According to PBE0, anduoite (ruthenium diarsenide) has a volume of 16.5 Å³ per atom. In experiments on it, the volume is 16.61 Å³/atom (diffraction).

According to SCAN, Ca3Ga3TaSi2O14 (calcium tantalum gallium silicate) (space group P321, no. 150) has a volume of 12.2 Å³ per atom. When Ca3Ga3TaSi2O14 (P321) is measured, the volume is 12.35 Å³/atom (diffraction).